First-principles data

1. Rb<sub>2</sub>SrPuO<sub>4</sub> in P2/m: HSE06 calculated bandgap 3.3 eV
2. Cu<sub>2</sub>SiS<sub>3</sub> in Fdd2: HSE06 calculated direct gap E<sub>g</sub>^dir 2.15 eV, calculated energy gap including spin-orbit interaction 2.14 eV [measured: Cu2SiS3 (Cc): band gap = 2.56 eV (powder)]
3. Mg4InGa5 in P4/mmm: r2SCAN calculated bandgap 0.0 eV
4. CaAu2Ga in Pnma: r2SCAN modulus of the gallium nuclear quadrupole coupling e²Qq/h 23.9 MHz, position of the highest-frequency peak in the gallium NQR spectrum 12.0 MHz